Computed values

With hybrid DFT (HSE06), we obtain for ordered Ge0.5Si0.5Te [R3m, #160] a computed least direct gap of 0.82 eV. Calculations on cubic cadmium peroxide [Pa-3, #205] with DFT (PBEsol) yield a computed least direct gap of 1.31 eV. Calculations on quartz-type germanium(IV) oxide with hybrid DFT (HSE06) yield a computed least direct gap of 5.58 eV, a computed band gap with spin-orbit coupling of 5.48 eV, a density of 4.11 g/cm³ and an energy above competing phases of 11 meV/atom. When it is measured, the band gap is 6.6 eV (hexagonal, quartz type) and the density is 4.2797 g/cm³ (α-quartz type, 299 K, X-ray density). Calculations on SiO(SO3) [Pnma, #62] with hybrid DFT (HSE06) yield a computed least direct gap of 6.71 eV. Calculations on titanium(II) chloride [P63/mmc, #194] (without spin polarization) with HSE06+D3 yield a computed least direct gap of 1.68 eV and a density of 3.66 g/cm³. As measured, TiCl2 (C6, P-3m1) has a density of 3.13 g/cm³. With hybrid DFT (HSE06), we obtain for Cs2AlOHF5 [C2/m, #12] a computed least direct gap of 6.14 eV. With r²SCANh, we obtain for Ca5Ta4O15 [P-3c1] a computed least direct gap of 4.75 eV, a computed band gap with spin-orbit coupling of 4.63 eV, a density of 6.42 g/cm³ and an energy above competing phases of 60 meV/atom. With hybrid DFT (HSE06), we obtain for RbCuTe2Se2 [P212121, #19] a computed least direct gap of 1.56 eV and a computed band gap with spin-orbit coupling of 1.38 eV. Calculations on Li4Al2Ti5Nb4O25 [P1, #1] with hybrid DFT (HSE06) yield a computed least direct gap of 3.99 eV. With hybrid DFT (HSE06), we obtain for germanium(II) selenide [Pmc21, #26] a computed least direct gap of 0.45 eV and a computed band gap with spin-orbit coupling of 0.43 eV. Experimentally, GeSe (Pnma) has a smallest direct gap of 1.15 eV (single crystal, room-temperature absorption). Experimentally, GeSe (orthorhombic, Pnma) has a band gap of 1.16 eV. Calculations on Cs2PbMgTe4 [I-42m, #121] with r²SCAN+rVV10 yield a computed least direct gap of 0.90 eV. With DFT (r2SCAN), we obtain for Sc2O3 [C2/m] (no spin) a computed least direct gap of 4.51 eV. Experimentally, Sc2O3 (cubic, Ia-3) has a band gap of 6.0 eV. With hybrid DFT (HSE06), we obtain for Sr4Au2BiSb [P4/mmm] a computed least direct gap of 0.68 eV. Calculations on Cs2I4O11 [P1, #1] with hybrid DFT (HSE06) yield a computed least direct gap of 4.24 eV, a computed band gap with spin-orbit coupling of 4.15 eV, a density of 4.57 g/cm³ and an energy above competing phases of 35 meV/atom. Calculations on ordered Mg0.8Cd0.2S [Cmc21, #36] with hybrid DFT (HSE06) yield a computed least direct gap of 3.94 eV. Calculations on ordered GeSe0.5S0.5 [R3m, #160] with hybrid DFT (HSE06) yield a computed least direct gap of 0.93 eV. Experimentally, GeSe0.5S0.5 (alloy, Pnma) has a smallest direct gap of 1.38 eV (polarised absorption and photoreflectance).